Calculated properties

formula, symmetry, functional, remark, estimated lowest 4f→5d absorption energy of Ce³⁺ [eV]
CaAl2SiO6, C2, "r2SCAN+U ΔSCF, scaled to measurement", -, 3.57
NaBaH3, "Pnma, no. 62", "r2SCAN+U ΔSCF, scaled to measurement", -, 2.70
Sr3AlO4F, I4/mcm, "PBEsol ΔSCF, scaled to measurement", -, 3.30
Ba7SiO4(BO3)3Br, "P6_3mc, no. 186", "r2SCAN+U ΔSCF, scaled to measurement", in a strongly distorted host, 3.58